Simulation summary

| Formula | Space group | Case | Functional | Remark | Calculated electronic band gap [eV] | measured |
|---|---|---|---|---|---|---|
| Hf3Se5Te3Ti | P3m1 | ε_[1-100] = +2.4%, uniaxial | HSE06+D3(BJ) | - | 0.0 | - |
| elpasolite Cl6Cs2NaYb | - | biaxial ε∥ = -2.4%, (001) plane | PBEsol | 4f levels left out | 5.3 | Cl6Cs2NaYb (Fm-3m): optical gap 4.12 eV (nanostructure, UV-vis absorption) |
| Al3As4In2Sb | Imm2 | using the Ga2Al3As4Sb cell parameters | revPBE0 | - | 2.3 | - |
| Al3Pt2 | P6_3/mmc | at p = 3 GPa | r2SCAN | - | 0.0 | - |
| AlCTi2 MAX phase | P6_3/mmc | ε_[0001] = +2%, uniaxial | HSE06 | - | 0.0 | unstrained AlCTi2 (MAX phase, P63/mmc): band gap 0 eV (a metal, no gap) |
| Gd3O | P6_322 | - | PBEsol+U | - | 0.0 | - |
| NaTaO3 | Pnma | at 3 GPa | HISS | - | 4.7 | NaTaO3 (perovskite, Pnma) at ambient pressure: band gap 4.0 eV (approximate) |
| Y2Ag2Cd3 | C2/m | on the lattice of Y2Ag2Al3 | PBEsol | - | 0.0 | - |